At the DFT-PBEsol level, TaIrZn (Imm2) shows a volume of 15 Å³ per atom.
According to r2SCAN+rVV10, La<sub>2</sub>IrNi (R3m) has a volume of 27 Å³ per atom.
According to GFN1-xTB (tight binding), Pb3ZnSeTe3 (Amm2) (remark: doubtful: it relaxed to a cell whose proportions differ from the given one's by over 8%) has a volume of 29 Å³ per atom.
According to DFT-r2SCAN, RhAl<sub>6</sub>Ge<sub>2</sub> (P-62m) has a volume of 16 Å³ per atom.
According to AM05, B<sub>2</sub>NP (P-4m2) (at 2 GPa) has a volume of 9 Å³ per atom.
According to r2SCAN+rVV10, MoVTe<sub>4</sub> (P-6m2) (-4.5% uniaxial strain along [1-100]) has a volume of 25 Å³ per atom.
According to r2SCAN+D3(BJ), BSeCl (Amm2) (-1% uniaxial strain along [010]) has a volume of 24 Å³ per atom.
At the DFT-r2SCAN level, Be<sub>2</sub>SnSiP<sub>4</sub> (I-4) shows a volume of 18 Å³ per atom.
According to DFT-r2SCAN, zinc blende CdS (F-43m) (+1% uniaxial strain along [001]) has a volume of 25 Å³ per atom. When unstrained CdS (F-43m) is measured, the volume is 24.81 Å³/atom (diffraction).
According to DFT-r2SCAN, Mg<sub>2</sub>SeTe (R-3m) has a volume of 23 Å³ per atom.
According to DFT-PBEsol, La<sub>3</sub>TlIn (Imm2) has a volume of 31 Å³ per atom.
At the DFT-PBEsol level, La2MnO4 (I4/mmm) shows a volume of 14 Å³ per atom.